Computed values

Compound & Symmetry & System & Theory & Result & measured \\
\hline
Ti3B2S2 & P-6m2 & - & PBE & shear elastic modulus 151 GPa; Young's modulus of elasticity 354 GPa & - \\
ZrCoNi4 & F-43m & double counting: fixed, kelvin: 600 & PBEsol+DMFT at 600 K with a fixed double counting & magnetic-ion contribution to the states at the poorer edge of the DMFT gap (0 if there is no gap or a wide band sets it) 0.0 % & - \\
NaCrSn2S6 & P-31m & - & r2SCAN+rVV10 & theoretical density 3.59 g cm⁻³; cohesive energy per atom 3.86 eV/atom & - \\
Ba3BN3 & P4/mmm & - & r2SCAN+rVV10 & theoretical density 5.31 g cm⁻³; energy above the lowest-energy combination of other phases -11 meV/atom; cohesive energy per atom 4.97 eV/atom & - \\
GdAg4In & P63mc & - & r²SCAN & theoretical density 9.63 g cm⁻³; cohesive energy per atom 3.21 eV/atom; DOS(EF) 0.121 per eV per atom & - \\
RbCrBr3 & Pm-3m & - & PBE & maximum magnetic moment on an individual atom 3.60 μ_B; magnetization 0.31 T; absolute DOS spin polarization at EF 100 %; energetic preference for ferromagnetism over the lowest-lying alternative ordering 87 meV per magnetic atom & - \\
Na2SO4 & Fd-3m & - & r²SCAN & mean atomic volume 11.2 Å³ per atom & Na2SO4 (Cmcm): volume 12.57 Å³/atom (diffraction) \\
Th2MnAl4 & Cmcm & - & r²SCAN & maximum magnetic moment on an individual atom 3.80 μ_B; magnetization 0.00 T; absolute DOS spin polarization at EF 0.0 %; energetic preference for ferromagnetism over the lowest-lying alternative ordering -115 meV per magnetic atom & - \\